We ran GW (G0W0@PBE) on SnSiO<sub>4</sub> (No. 119) and found that its calculated lowest direct band-gap energy E<sub>dir</sub> is 4.860 eV.
We ran GGA-PBEsol on TaPbSe<sub>2</sub> (No. 187) (uniaxial [11-20] strain of -2%) and found that its average transverse strain is 0.436 %.
We ran PET-OMat-S (machine-learned potential) on Li<sub>3</sub>Sb (lithium antimonide) (No. 123) (remark: without LO-TO splitting) and found that its highest optical phonon frequency at Γ is 374 cm^-1.
We ran GGA-PBE on LiGaAsCl (No. 24) and found that its maximum distance from As to its first-shell neighbors is 2.636 Å.
We ran SevenNet-l3i5 (machine-learned potential) on YBiAl2O6 (I-42m) and found that its lowest zone-center optical phonon frequency (negative if imaginary) is -150.9 cm^-1.
We ran DFT-LDA on tetragonal BiOBr (P4/nmm) (+1.5% uniaxial strain along [100], other dimensions held) (remark: doubtful) and found that its hole effective mass m<sub>h</sub>* harmonically averaged over directions is 1.125 mₑ.
We ran LDA (VWN) on Sc4InN5 (R-3m) and found that its hole effective mass m<sub>h</sub>* harmonically averaged over directions is 0.386 mₑ.
We ran GGA-PBEsol on Ta<sub>2</sub>CrV<sub>2</sub>N<sub>5</sub> (No. 156) and found that its volume is 9.3 Å^3/atom.
When SrYZnTaO<sub>6</sub> (No. 216) is calculated with HSE06@PBE, the calculated electronic band gap is 4.78 eV.
When SrPbO<sub>3</sub> (strontium plumbate) (No. 221) is calculated with MACE-MPA-0 (machine-learned potential), the lowest zone-center optical phonon frequency (negative if imaginary) is -90.65 cm^-1.
We ran MACE-MPA-0+D3(BJ) (machine-learned potential) on TiSn3S5Se3 (Pm) and found that its lowest zone-center optical phonon frequency (negative if imaginary) is -60.94 cm^-1.
When ZnBiS (Pnma) is calculated with PET-OMat-S (machine-learned potential) (remark: without LO-TO splitting), the highest optical phonon frequency at Γ is 290 cm^-1.
We ran rev-vdW-DF2 on Ge<sub>2</sub>C (No. 139) (remark: doubtful) and found that its density of states within about 0.2 eV of the Fermi energy is 0.410 states/eV per atom.
When ScBi<sub>2</sub>FeO<sub>6</sub> (No. 146) is calculated with GGA-PBE, the volume is 13.7 Å^3/atom.
We ran r²SCAN on PtNi<sub>5</sub> (No. 164) and found that its density of states within about 0.2 eV of the Fermi energy is 1.059 states/eV per atom, its spin polarisation of the electronic states near the Fermi level is -72.36 % and its maximum spin magnetic moment on a single atom is 0.815 μ_B.
We ran GGA-PBE on LuGa2AlO6 (R3) and found that its mass density is 7.014 g/cm3, its avg. NN distance r<sub>NN</sub> is 1.949 Å, its cell parameter a is 5.150 Å, its unit-cell parameter c is 13.53 Å and its average nearest-neighbor distance at the 6-coordinate Lu site is 2.210 Å.
We ran GGA-PBE on InGaPAs (No. 160) and found that its calculated electronic band gap is 0.00 eV.
We ran r²SCAN on La<sub>2</sub>BiAlO<sub>6</sub> (No. 12) and found that its volume is 13.7 Å^3/atom.
When Nb<sub>2</sub>VN<sub>3</sub> (No. 12) (under biaxial strain of +1% in the (001) plane) is calculated with r²SCAN, the volume is 10.1 Å^3/atom.
When FeCoNi<sub>2</sub> (No. 164) is calculated with GGA-PBE, the net magnetic moment μ is 1.37 μB per atom.
We ran GGA-PBEsol on CoAuCu (No. 156) (at 2.5 GPa) and found that its volume is 13.1 Å^3/atom.
When Li<sub>3</sub>InN<sub>2</sub> (No. 141) is calculated with PET-OMat-S+D3(BJ) (machine-learned potential), the lowest zone-center optical phonon frequency (negative if imaginary) is -236.6 cm^-1.
We ran GGA-PBEsol on Sn<sub>2</sub>GeSiO<sub>8</sub> (No. 35) and found that its calculated lowest direct band-gap energy E<sub>dir</sub> is 1.426 eV.
We ran AM05 on Ti<sub>3</sub>Co<sub>3</sub>GeSi<sub>2</sub> (No. 174) and found that its heat of formation is -0.82 eV/atom.
We ran PET-OMat-S (machine-learned potential) on MoRh<sub>9</sub> (No. 187) and found that its volume is 14.2 Å^3/atom.
We ran r²SCAN on WSiC<sub>2</sub> (No. 8) (uniaxial [100] strain of +1%) and found that its volume is 11.7 Å^3/atom.
We ran DFT-LDA on AuCu3-type LuGa<sub>3</sub> and found that its volume is 17.1 Å^3/atom. As measured, it has a volume of 18.11 Å³/atom (diffraction).
We ran PET-OMat-S (machine-learned potential) on La<sub>2</sub>NiSiO<sub>6</sub> (No. 123) and found that its elastic constant C<sub>44</sub> is 76.75 GPa.
We ran GGA-PBE on Ba<sub>2</sub>TiRuO<sub>6</sub> (No. 225) (shear strain of +3% between the [110] and [001] directions) and found that its density of states within about 0.2 eV of the Fermi energy is 0.246 states/eV per atom, its spin polarisation of the electronic states near the Fermi level is -85.45 %, its maximum spin magnetic moment on a single atom is 1.347 μ_B, its elastic strain energy is 3.641 meV atom⁻¹ and its tangential stress is 2.974 GPa.
When InGaScAlO<sub>6</sub> (No. 146) is calculated with CHGNet 0.3.0 (machine-learned potential), the volume is 10.9 Å^3/atom.
We ran SevenNet-l3i5 (machine-learned potential) on In<sub>3</sub>Cu<sub>5</sub>O<sub>4</sub> (No. 5) and found that its heat of formation is -0.45 eV/atom.
We ran EAM (force field) on WAg (No. 65) (remark: doubtful: the cell is unstable against strain in DFT) and found that its modulus of rigidity (Hill average) is 64.29 GPa and its Young's modulus E in the Hill approximation is 174.8 GPa.